DFT results

orthorhombic Rb₂CoPdO₄ (space group #38) by r²SCAN+U => mean spins with what they induce (Co) 3 μB
rhombohedral KLu(SO₄)₂ (space group #148) by DFT (r2SCAN) => distance to the next valence band 0.00 eV
orthorhombic MgPd₈Al₂ (space group #71) by DFT (r2SCAN) => permittivity at 633 nm (ε1) -5.5, permittivity at 633 nm (ε2) 19
cubic cesium silver iron chloride (space group #225) by hybrid DFT (HSE06) => calculated band gap 2.17 eV [experiment: band gap 1.6 eV (cubic double perovskite, UV-Vis diffuse reflectance)]
ThCr2Si2-type BaPd₂As₂ (space group #139) by DFT (r2SCAN) => colour CIELAB (L*) 76, colour CIELAB (a*) 0.00, colour CIELAB (b*) 9, colour CIELAB (C*) 9
Cs2KAl3F12 (space group R-3m) by DFT (r2SCAN) (remark: elastically unstable) => elastic constant (C11) 114 GPa, elastic constant (C12) 37.2 GPa, elastic constant (C13) 21.7 GPa, elastic constant (C33) 57.5 GPa, elastic constant (C44) -9.2 GPa, elastic constant (C14) -5.9 GPa
orthorhombic YRuSb (space group #62) by DFT (r2SCAN) => absorption of a small sphere in water (400 to 700 nm) 14 μm²/μm³, absorption of a small sphere in water (700 to 1350 nm) 5.5 μm²/μm³
rhombohedral CaMg₂Al₉ (space group #166) by DFT (r2SCAN) => interband ε2 (0.5 eV) 200, interband ε2 (0.75 eV) 107, interband ε2 (1 eV) 60, interband ε2 (1.25 eV) 42, interband ε2 (1.5 eV) 33, interband ε2 (2 eV) 26
tetragonal LaCuGeN (space group #129) by DFT (r2SCAN) => absorption of a small sphere in water (400 to 700 nm) 18 μm²/μm³, absorption of a small sphere in water (700 to 1350 nm) 10 μm²/μm³
tetragonal ZrPt₉Sb₂ (space group #123) by DFT (r2SCAN) => states at the Fermi level per eV per atom of its element (Zr 4d) 0.20, states at the Fermi level per eV per atom of its element (Pt 5d) 0.54, states at the Fermi level per eV per atom of its element (Sb 5s) 0.045, states at the Fermi level per eV per atom of its element (Sb 5p) 0.56
tetragonal SrCaMg₃₀O₃₂ (space group #123) by DFT (r2SCAN) => electron density of states mass 0.36 m_e, effective density of conduction states at 300 K 5.5e+18 per cm³, distance to the next conduction band 2.24 eV, hole mass 2.7 m_e, hole density of states mass 4.7 m_e, effective density of valence states at 300 K 2.5e+20 per cm³
Rb2K3AuP2 (space group P63/mmc) by r²SCAN + spin-orbit coupling => valence spin splitting 0.00 meV, valence spin splitting coefficient α 0.00 eV Å, conduction spin splitting 0.00 meV, conduction spin splitting coefficient α 0.00 eV Å
Ra4GdIr3O12 (space group R-3m) by DFT (r2SCAN) => volume 15.3 Å³ per atom
monoclinic LaY₂ (space group #12) by DFT (r2SCAN) => plasma frequency 1.90 eV, rms Fermi velocity 2.31 ×10⁵ m/s, resistivity times mean free path 34.0 ×10⁻¹⁶ Ω m², lowest plasma frequency 1.54 eV, highest plasma frequency 2.31 eV, resistivity times mean free path along best axis 24.9 ×10⁻¹⁶ Ω m²
orthorhombic CaCuO(AsO₄) (space group #19) by hybrid DFT (HSE06) => calculated band gap 2.37 eV
orthorhombic CeCu₂Al₅ (space group #71) by DFT (r2SCAN) => mean Bader charge (Ce) 1.38 e, mean Bader charge (Cu) -2.86 e, mean Bader charge (Al) 0.87 e